Computed values

Crystal; Space group; Case; expt.; Functional; Remark; Result
intermetallic Pt2Co3In3; P-62m; -; -; PBEsol; -; atomic volume 16 Å3/atom
In2S2Te; R3m; -; -; optB88-vdW; -; average DOS within approximately ±0.2 eV of the Fermi level 0.287 states/eV per atom
hexagonal LiO; -; uniaxially strained by +1.5% along [1-100], zero transverse strain; -; r²SCAN; doubtful; hole effective mass (harmonic mean over directions) 2.578 m₀
Ru2Pt2PdMn2Ni; C2/m; -; -; r²SCAN; doubtful; Ru-site bond length averaged over the 12 nearest neighbours 2.695 angstrom
In2 S2 Sc1 Si1; C2/c; under 2 GPa; -; BEEF-vdW; -; average DOS within approximately ±0.4 eV of the Fermi level 0.237 states/eV per atom
Co1 Cu1 Na1 Se1 Te1; P3m1; -; -; PET-OMat-S (machine-learned potential); -; lowest Γ-point phonon frequency excluding acoustic modes (imaginary reported as negative) 21.12 cm-1
O3 Sb1 Sr1; C2/m; -; -; revM06; -; median photon energy of the optical transitions 9.750 eV
LaP2 (lanthanum phosphide); Fm-3m; -; LaP2 (Cc): volume 22.77 Å³/atom (diffraction); AM05; -; atomic volume 25 Å3/atom
Li2MnAlO4 (lithium manganese aluminum oxide); Pmn21; -; -; PBEsol; -; "mass per unit volume 3.248 g/cm3; mean NN distance 1.827 angstrom; a-axis lattice constant 6.483 angstrom; lattice parameter b 5.378 angstrom; unit-cell edge length c 4.687 angstrom; Mn-site bond length averaged over the 4 nearest neighbours 1.890 angstrom"
Br4 Ge1 K2; I4/mmm; -; -; PBEsol; -; theoretical electronic band gap 1.0 eV
In8P7Sb; P-4m2; -; -; PBEsol; doubtful: the gap is so narrow that the bands may be inverted; electron band mass 0.03 m₀
Y3ScO6 (yttrium scandium oxide); R3; [0001] axis strained uniaxially by -0.8%; -; AK13; doubtful; hole effective mass (harmonic mean over directions) 2.873 m₀
Pd2PtCd2O8 (palladium platinum cadmium oxide); C2/m; -; -; HSE06; -; "strong-absorption onset (α = 10 μm⁻¹) 3.074 eV; reflectivity at 589 nm 21.54 %; index of refraction at 589 nm 2.732; optical constant k at λ = 589 nm 0.000; index of refraction at 193 nm 2.119; optical constant k at λ = 193 nm 1.954"
Ag2GeSSe2; Cmc21; -; -; MS0; doubtful: it includes the strain energy of another functional's geometry; formation energy from the elements -0.2 eV atom⁻¹
ZrSn2S6; P-31m; P-31m order with 67% unlike pairs; -; HSE06+D3; -; atomic volume 24 Å3/atom
K2TaBr6; Fm-3m; on the lattice of K2TaCl6; -; PBEsol; -; theoretical electronic band gap 0.0 eV
intermetallic Mn3Co4Pt; P-4m2; -; -; MVS; -; net magnetic moment μ 0.4 μB/atom
CaIn2Bi; P4/mmm; -; -; PBEsol; doubtful; mean magnitude of the group velocity on the Fermi surface 7.484 10⁵ m/s
intermetallic TiFe4Ir; F-43m; [001] axis strained uniaxially by +2.4%; -; rVV10; -; atomic volume 13 Å3/atom
double perovskite LiLa2NbO6; -; +2.4% equibiaxial strain in (001), other strain components zero; -; HSE06; -; theoretical electronic band gap 5.1 eV
C6H6N4O2; P-1; +1.5% equibiaxial strain in (001); -; HISS; doubtful; electron band mass 3.13 m₀
Bi1 F1 O1; R-3m; -; Bi1 F1 O1 (zavaritskite, P4/nmm): density 9 g/cm³ (synthetic); HSE06+D3; -; "a-axis lattice constant 3.968 angstrom; unit-cell edge length c 20.24 angstrom; mass per unit volume 8.805 g/cm3; mean NN distance 2.304 angstrom; minimum distance from F to its nearest neighbors 2.490 angstrom; longest F–neighbour distance in the first coordination sphere 2.976 angstrom"
Fe6AlGaB; P-6; spins ferromagnetic; -; PBEsol; -; "average DOS within approximately ±0.2 eV of the Fermi level 0.723 states/eV per atom; spin polarization around the Fermi energy -30.25 %; largest single-site spin moment (m_max) 2.229 μB"
Ba2PH; P4/nmm; -; -; PBEsol; -; "hole effective mass (harmonic mean over directions) 0.379 m₀; Hill-averaged shear modulus G_H 15.08 GPa; Young's modulus E in the Hill approximation 39.99 GPa; elastic stiffness coefficient c11 52.36 GPa; elastic stiffness coefficient c12 38.21 GPa"
LiSbO2; P21/m; -; -; PBE0; -; theoretical min. direct gap 5.031 eV
Ag1 Ba2 O6 Sb1; I4/m; [001] axis strained uniaxially by +2.4%; -; PBEsol; doubtful: two programs disagree under PBEsol; hole effective mass (harmonic mean over directions) 3.395 m₀
Ni3Ga; I4/mmm; +1.5% uniaxial strain along [110]; -; HISS; -; "average DOS within approximately ±0.2 eV of the Fermi level 0.375 states/eV per atom; mean magnitude of the group velocity on the Fermi surface 5.755 10⁵ m/s; energy difference ΔE with respect to the unstrained lattice 0.766 meV/atom; tension-positive uniaxial stress 1.172 GPa"
bromoform (CHBr3); P63; under 3 GPa; -; DD-RSH-CAM; -; theoretical min. direct gap 6.184 eV
α-SnO; -; -; volume 17.46 Å³/atom (diffraction); rVV10; -; atomic volume 19 Å3/atom
intermetallic NbW2Mo8; C2/m; -2.4% equibiaxial strain in (010); -; r²SCAN; -; "average DOS within approximately ±0.4 eV of the Fermi level 0.506 states/eV per atom; energy difference ΔE with respect to the unstrained lattice 32.91 meV/atom; avg. in-plane stress (+ = tension) -14.16 GPa"
Al4 In2 P3 Sb3; P3m1; -; -; r²SCAN; -; formation energy from the elements -0.3 eV atom⁻¹
VS; Cmcm; -; VS (phase not stated): density 4.89 g/cm³; PBEsol; -; "mass per unit volume 5.390 g/cm3; mean NN distance 2.354 angstrom; a-axis lattice constant 3.124 angstrom; lattice parameter b 5.403 angstrom; unit-cell edge length c 6.061 angstrom; S-site bond length averaged over the 6 nearest neighbours 2.354 angstrom"